formula; symmetry; system; functional; remark; result; experiment
Zn₅Ir₆Al; Immm; +1% strain applied along the [100] axis; r2SCAN; -; "density of electronic states g(E) within roughly 0.4 eV on either side of the Fermi level 0.659 states/eV per atom; E_strained − E_unstrained 1.171 meV/atom; uniaxial stress σ (positive in tension) 2.813 GPa"; -
B19 VPt; -; -; PBEsol; -; V/N 13.8 A^3/atom; VPt (P4/mmm): volume = 14.08 Å³/atom (diffraction)
Sc₂Ni₆B; Fm3̄m; +2.4% [110] uniaxial strain, lateral dimensions fixed; HSE06; -; "density of electronic states g(E) within roughly 0.2 eV on either side of the Fermi level 0.518 states/eV per atom; E_strained − E_unstrained 1.185 meV/atom; uniaxial stress σ (positive in tension) 2.886 GPa"; -
Ag₂CdSnSe₄; I4̄; -; PET-OMat-S (machine-learned potential); -; relative energy vs. I4̄2m ordering -5.060 meV/atom; -
Ba₂Ge₂AsP₃; C2; -0.8% strain applied along the [001] axis; PET-OMat-S (machine-learned potential); -; "E_strained − E_unstrained 0.383 meV/atom; uniaxial stress σ (positive in tension) -0.558 GPa"; -
Mn₂Ni₃; R3̄m; -; PET-OMat-S (machine-learned potential); -; "G_Hill 103.0 GPa; polycrystalline Young's modulus (Hill) 261.9 GPa; second-order elastic constant C11 359.8 GPa; second-order elastic constant C12 134.7 GPa; second-order elastic constant C13 86.69 GPa; second-order elastic constant C33 382.5 GPa"; -
Ir₂Pb₅; C2/c; -; PET-OMat-S (machine-learned potential); -; "G_Hill 15.93 GPa; polycrystalline Young's modulus (Hill) 44.46 GPa; Poisson's ratio (Voigt–Reuss–Hill average) 0.396; polycrystalline P-wave velocity 2.629 km s⁻¹; polycrystalline shear wave velocity 1.092 km s⁻¹; elastic-constant Debye temperature TD 125.4 K"; -
C₂H₆Zn; P2₁/c; pressure: 4 GPa; HSE12; doubtful; harmonic average of the effective mass of holes over crystal directions 1.557 m_e; -